At the DFT (PBE) level, KLaTi2O6 (Amm2, No. 38) (under uniaxial strain of +2% in the [001] direction, other dimensions fixed) (remark: without LO-TO splitting) shows a top zone-centre optical mode of 697 cm-1. At the PET-OMAD-S (machine-learned potential) level, GeHfCSn (R3m, No. 160) (remark: without LO-TO splitting) shows a top zone-centre optical mode of 687 cm-1. According to DFT (PBEsol), BST50 (R3m, No. 160) (remark: without LO-TO splitting) has a top zone-centre optical mode of 793 cm-1. At the DFT (r2SCAN) level, W2MoSi6 (C222, No. 21) (remark: without LO-TO splitting) shows a top zone-centre optical mode of 424 cm-1. At the DFT (PBE) level, K2S (Fm-3m) (remark: without LO-TO splitting) shows a top zone-centre optical mode of 156 cm-1. According to DFT (PBEsol), L10 PdFe (P4/mmm) (remark: without LO-TO splitting) has a top zone-centre optical mode of 250 cm-1. At the DFT (r2SCAN) level, aluminum niobate (P-1, No. 2) (remark: without LO-TO splitting) shows a top zone-centre optical mode of 977 cm-1. At the DFT-LDA level, wurtzite indium arsenide ((11-20) biaxial strain, ε = -0.5%) (remark: without LO-TO splitting) shows a top zone-centre optical mode of 222 cm-1. As measured, InAs (P63mc) has a highest zone-centre phonon of 217.2 cm⁻¹ (nanostructure, 78 K, Raman scattering). According to GFN1-xTB (tight binding), SnSi5C6 (P3m1) (remark: without LO-TO splitting) has a top zone-centre optical mode of 881 cm-1. According to DFT (PBEsol), TiMoN2 (P-3m1, No. 164) (remark: without LO-TO splitting) has a top zone-centre optical mode of 623 cm-1. According to DFT (PBE), Rb3K3Au2O2 (P-4m2) (remark: without LO-TO splitting) has a top zone-centre optical mode of 274 cm-1. According to DFT (PBE), Zr2N2S (P-3m1) (+2.4% biaxial strain in the (11-20) plane) (remark: without LO-TO splitting) has a top zone-centre optical mode of 563 cm-1. According to EAM (force field), D022 titanium trialuminide (under uniaxial strain of -2.4% in the [110] direction, other dimensions fixed) (remark: doubtful: it relaxed to a cell whose proportions differ from the given one's by over 8%; without LO-TO splitting) has a top zone-centre optical mode of 300 cm-1. According to r2SCAN+D3(BJ), c-boron nitride (at a pressure of 3 GPa) (remark: without LO-TO splitting) has a top zone-centre optical mode of 1062 cm-1. Measurements on BN (zinc blende (cubic), F-43m) at ambient pressure find a highest zone-centre phonon of 1056 cm⁻¹ (Raman scattering). At the MACE-MPA-0+D3(BJ) (machine-learned potential) level, InGaP2 (P3m1, No. 156) ((0001) biaxial strain, ε = -1.5%) (remark: without LO-TO splitting) shows a top zone-centre optical mode of 371 cm-1. In the lab, unstrained InGaP2 (alloy, F-43m) shows a highest zone-centre phonon of 372 cm⁻¹ (infrared transmission). According to PET-OMat-S (machine-learned potential), HgZnS2 (P3m1, No. 156) (remark: without LO-TO splitting) has a top zone-centre optical mode of 317 cm-1. According to DFT (PBEsol), AgAu2N (P4/mmm, No. 123) ((001) biaxial strain, ε = +0.5%) (remark: without LO-TO splitting) has a top zone-centre optical mode of 493 cm-1. At the DFT (PBEsol) level, KCuH3 (I4/mcm) (-1.2% uniaxial strain along [110]) (remark: doubtful: the cells may differ in a second way, such as a distortion that only some of them made, so their differences needn't come from the stated change; without LO-TO splitting) shows a top zone-centre optical mode of 1508 cm-1. According to PET-OMat-S (machine-learned potential), zircon-type lutetium orthovanadate (remark: without LO-TO splitting) has a top zone-centre optical mode of 878 cm-1. Experiment gives LuVO4 (I41/amd) a highest zone-centre phonon of 900 cm⁻¹ (single crystal, polarized micro-Raman spectroscopy). At the MACE-MPA-0 (machine-learned potential) level, PbCd2S2Se (P3m1, No. 156) (remark: without LO-TO splitting) shows a top zone-centre optical mode of 229 cm-1. At the DFT (r2SCAN) level, a two-dimensional crystal of In2TeSe (biaxial in-plane strain ε = +1.5%) (remark: without LO-TO splitting) shows a top zone-centre optical mode of 207 cm-1. At the DFT-LDA level, Lu2GaScSe6 (P-6m2, No. 187) (remark: without LO-TO splitting) shows a top zone-centre optical mode of 324 cm-1. According to SevenNet-l3i5 (machine-learned potential), Ge7Sn (P3m1, No. 156) ((0001) biaxial strain, ε = -1.5%) (remark: without LO-TO splitting) has a top zone-centre optical mode of 229 cm-1. Experiment gives Ge0.875Sn0.125 (alloy, diamond cubic, biaxially strained, Fd-3m) a highest zone-centre phonon of 291.1 cm⁻¹ (film, 300 K, Raman spectroscopy). According to DFT (PBE), AlGaN2 (R-3m, No. 166) (remark: without LO-TO splitting) has a top zone-centre optical mode of 665 cm-1. According to r2SCAN+rVV10, arsenic trisulfide (C2/m, No. 12) (lattice fixed to that of As2Se3) (remark: without LO-TO splitting) has a top zone-centre optical mode of 346 cm-1. At the PET-OMat-S (machine-learned potential) level, InTe (Fm-3m) (remark: without LO-TO splitting) shows a top zone-centre optical mode of 67 cm-1. At the DFT (PBEsol) level, Hg2SSe (P3m1, No. 156) (uniaxial [0001] strain of -1%) (remark: without LO-TO splitting) shows a top zone-centre optical mode of 245 cm-1. According to DFT (PBE), HCdOCl (P63mc, No. 186) (uniaxial [11-20] strain of -1.2%) (remark: without LO-TO splitting) has a top zone-centre optical mode of 3647 cm-1. At the PET-OMat-S+D3(BJ) (machine-learned potential) level, AuGaBr4 (C2/m, No. 12) (remark: without LO-TO splitting) shows a top zone-centre optical mode of 319 cm-1. According to PET-OMAD-S (machine-learned potential), W2GeSiTe8 (Pmmm) (remark: without LO-TO splitting) has a top zone-centre optical mode of 261 cm-1. At the DFT (PBEsol) level, PdPtCl4 (Pc) (remark: without LO-TO splitting) shows a top zone-centre optical mode of 361 cm-1. At the DFT (PBEsol) level, PdIn2Sn2 (I4mm, No. 107) (remark: without LO-TO splitting) shows a top zone-centre optical mode of 131 cm-1.